Calculated properties

compound & space group & system & functional & remark & result & measured \\
\hline
monoclinic Ge2N2O & Cm, monoclinic & Rh_Ge defect, 1 out of 12 & DFT (LDA) & doubtful & calculated widest DOS gap near the Fermi level EF 0.392 eV & - \\
Co2WSi3 & P-4m2 & Nb substituting for W, 1 in 4 & DFT-HSE06 & - & calculated widest DOS gap near the Fermi level EF 0.581 eV; calculated highest occupied to lowest unoccupied eigenvalue gap 0.000 eV & - \\
Sc3AlN4 & P2/m & - & HISS & - & calculated widest DOS gap near the Fermi level EF 1.861 eV; calculated highest occupied to lowest unoccupied eigenvalue gap 1.861 eV & - \\
trigonal Ba3SrTa2O9 & P-3m1, trigonal & Ni_Ta defect, 1 out of 4 & DFT-HSE06 & doubtful & calculated widest DOS gap near the Fermi level EF 2.419 eV & - \\
trigonal Cu2PtC6N8H6 & P-3m1, trigonal & - & DFT-r2SCAN & - & calculated widest DOS gap near the Fermi level EF 2.451 eV; calculated highest occupied to lowest unoccupied eigenvalue gap 2.451 eV & - \\
rhombohedral Mg2InCr3S8 & R-3m, rhombohedral & P_S defect (next to 3 Cr and 1 Mg), 1 out of 16 & DFT-HSE06 & not the ground state & calculated widest DOS gap near the Fermi level EF 1.436 eV; calculated highest occupied to lowest unoccupied eigenvalue gap 0.000 eV; net μ_spin per cell 17 Bohr magnetons; max. atomic spin moment ms 3.087 Bohr magnetons & - \\
Ba2MgGe2O7 & P-421m & Sn substituting for Ge, 1 in 4 & DFT-r2SCAN & - & calculated widest DOS gap near the Fermi level EF 3.851 eV; calculated highest occupied to lowest unoccupied eigenvalue gap 3.851 eV & - \\
triclinic Pb4SnZnTe6 & P1, triclinic & neutral V_Pb defect (site 3 of 4), periodic cell with 36 atoms & DFT-HSE06 & - & calculated widest DOS gap near the Fermi level EF 0.954 eV; calculated highest occupied to lowest unoccupied eigenvalue gap 0.000 eV & - \\
triclinic Zn2Si33C35 & P1, triclinic & intermediate defect pair & optPBE-vdW & doubtful: the moment doesn't fit the electron count, so bands are partly filled on this k-mesh & calculated widest DOS gap near the Fermi level EF 1.979 eV; calculated highest occupied to lowest unoccupied eigenvalue gap 0.000 eV & - \\
cubic Rb2LiInF6 & Fm-3m, cubic & - & RS-DDH & - & calculated widest DOS gap near the Fermi level EF 10.58 eV; calculated highest occupied to lowest unoccupied eigenvalue gap 10.58 eV & - \\
Ruddlesden–Popper Sr3Ti2O7 & I4/mmm & Re substituting for Sr (9-fold site), 1 in 12 & DFT-r2SCAN & - & calculated widest DOS gap near the Fermi level EF 1.584 eV; calculated highest occupied to lowest unoccupied eigenvalue gap 0.106 eV & undoped Sr3Ti2O7 (I4/mmm): band gap 3.44 eV (powder, 295 K, diffuse reflectance) \\
orthorhombic MgScAg2F7 & Imm2, orthorhombic & O_F defect (site 1 of 6), 1 out of 28 & DD-RSH-CAM & - & calculated widest DOS gap near the Fermi level EF 6.045 eV; calculated highest occupied to lowest unoccupied eigenvalue gap 6.045 eV; net μ_spin per cell 1 Bohr magnetons; max. atomic spin moment ms 0.759 Bohr magnetons & - \\
monoclinic Cd5Se3Te2 & Cm, monoclinic & As_Te defect (site 1 of 2), 1 out of 6 & TASK & doubtful: the moment doesn't fit the electron count, so bands are partly filled on this k-mesh & calculated widest DOS gap near the Fermi level EF 1.111 eV; calculated highest occupied to lowest unoccupied eigenvalue gap 0.000 eV & CdSe0.6Te0.4 (hexagonal, P63mc): band gap 1.55 eV (film, optical absorption) \\
orthorhombic SrScAgSSe2 & Cmcm, orthorhombic & neutral V_Sc defect, periodic cell with 36 atoms & DFT-HSE06 & - & calculated widest DOS gap near the Fermi level EF 1.049 eV; calculated highest occupied to lowest unoccupied eigenvalue gap 0.000 eV & - \\
monoclinic CoTeBr & C2/m, monoclinic & - & vdW-DF & - & calculated widest DOS gap near the Fermi level EF 0.448 eV; calculated highest occupied to lowest unoccupied eigenvalue gap 0.448 eV & - \\
MgO2 & Pa-3 & Be substituting for Mg, 1 in 16 & DFT-PBEsol & - & calculated widest DOS gap near the Fermi level EF 3.919 eV; calculated highest occupied to lowest unoccupied eigenvalue gap 3.919 eV & MgO2 (Pa-3): optical gap 4.41 eV (nanostructure, UV-Vis absorption) \\
kusachiite (Bi2CuO4) & - & Se_O defect, 1 out of 16 & N12 & not the ground state; doubtful: the moment doesn't fit the electron count, so bands are partly filled on this k-mesh & calculated widest DOS gap near the Fermi level EF 0.782 eV; calculated highest occupied to lowest unoccupied eigenvalue gap 0.000 eV & undoped Bi2CuO4 (P4/ncc): optical gap 1.76 eV (UV-vis absorption edge) \\
rock salt InN & - & Pd_In defect, x_Pd = 6.25% & DFT-HSE06 & doubtful: a missing or small moment may come from starting with too little spin, or none & calculated widest DOS gap near the Fermi level EF 0.957 eV; calculated highest occupied to lowest unoccupied eigenvalue gap 0.000 eV & InN (phase not stated): band gap 0.7 eV (298 K, low doping, approximate) \\
MgTe & F-43m & - & HISS & - & calculated widest DOS gap near the Fermi level EF 3.680 eV; calculated highest occupied to lowest unoccupied eigenvalue gap 3.680 eV & band gap 3.5 eV (quoted in the Experimental column of Table 1) \\
monoclinic RbTaP2O8 & C2/m, monoclinic & - & DFT-r2SCAN & - & calculated widest DOS gap near the Fermi level EF 3.948 eV; calculated highest occupied to lowest unoccupied eigenvalue gap 3.948 eV & - \\
triclinic RaGa2SiSe6 & P1, triclinic & neutral V_Se defect (site 5 of 6), periodic cell with 30 atoms & DFT-HSE06 & - & calculated widest DOS gap near the Fermi level EF 2.904 eV; calculated highest occupied to lowest unoccupied eigenvalue gap 2.904 eV & - \\
rhombohedral Cd2SnSiO6 & R3, rhombohedral & neutral Cd_Sn defect, periodic cell with 40 atoms & DFT-HSE06 & - & calculated widest DOS gap near the Fermi level EF 1.711 eV; calculated highest occupied to lowest unoccupied eigenvalue gap 1.185 eV; net μ_spin per cell 2 Bohr magnetons; max. atomic spin moment ms 0.293 Bohr magnetons & - \\
Al7P6As & R3m & neutral Al vacancy (site 7 of 7), 56-atom cell & LC-ωPBE & doubtful: the moment doesn't fit the electron count, so bands are partly filled on this k-mesh & calculated widest DOS gap near the Fermi level EF 0.726 eV; calculated highest occupied to lowest unoccupied eigenvalue gap 0.000 eV; net μ_spin per cell 1.5 Bohr magnetons; max. atomic spin moment ms 0.366 Bohr magnetons & - \\
orthorhombic KNaPtTe2 & Cmc21, orthorhombic & Br_Te defect (7-fold site), 1 out of 12 & DFT-HSE06 & doubtful: a hybrid seldom loses a moment, so this one has probably kept a false state from its start & calculated widest DOS gap near the Fermi level EF 1.169 eV; calculated highest occupied to lowest unoccupied eigenvalue gap 0.000 eV; net μ_spin per cell 0.000 Bohr magnetons; max. atomic spin moment ms 0.000 Bohr magnetons & - \\